Rh4Pb5 (Fmmm): calculated and measured properties

Volume. Calculations give 21.2 Å³/atom with r²SCAN. Experiment gives 20.69 Å³/atom (diffraction).